First-principles data

* Zn$_3$Au (Pm-3m, no. 221), keeping the AuCu$_3$ lattice: PW91 compression modulus 195 GPa
* BaFe2PSb (I4mm): MACE-MPA-0 (machine-learned potential) compression modulus 95 GPa
* CrW$_2$Ta$_2$Mn (C2/m, no. 12): PET-OMat-S (machine-learned potential) compression modulus 233 GPa
* Zn$_3$V (Pm-3m, no. 221): SevenNet-l3i5 (machine-learned potential) compression modulus 131 GPa
* MoWS$_2$Se$_2$ (P-6m2, no. 187): r2SCAN+D3(BJ)-ATM compression modulus 52 GPa
* ZrS$_2$ (Fm-3m, no. 225): MACE-MPA-0 (machine-learned potential) compression modulus 102 GPa; vs experimental value: ZrS2 (P-3m1): bulk modulus 32.7 GPa (powder, synchrotron XRD without pressure medium)
* Ga$_6$AsSb$_5$ (Cm, no. 8): PET-MAD-S 1.6 (machine-learned potential) compression modulus 51 GPa
* InSc$_3$B (Pm-3m, no. 221), keeping the Sc$_3$InN lattice: PET-OMat-S (machine-learned potential) compression modulus 120 GPa
* ordered AlTe$_{0.5}$Se$_{0.5}$ (R3m, no. 160): PBE+D3(BJ) compression modulus 28 GPa
* TiCo$_2$Nb (P4/mmm, no. 123): PET-OMat-S (machine-learned potential) compression modulus 181 GPa
* Ni$_4$CoFe$_5$ (C2/m, no. 12): PET-OMat-S (machine-learned potential) compression modulus 162 GPa
* ordered CuS$_{0.5}$Se$_{0.5}$ (P3m1, no. 156): PET-MAD-S 1.6 (machine-learned potential) compression modulus 85 GPa
* Mg$_2$KRbF$_6$ (Fm-3m, no. 225): DFT-PBE compression modulus 66 GPa
* Ga$_3$NPSb (P3m1, no. 156): PET-MAD-S 1.6 (machine-learned potential) compression modulus 77 GPa
* ScZnInO4 (R3m): MACE-MPA-0+D3(BJ) (machine-learned potential) compression modulus 139 GPa
* MoSiC$_2$ (P-4m2, no. 115): PET-OMat-S (machine-learned potential) compression modulus 208 GPa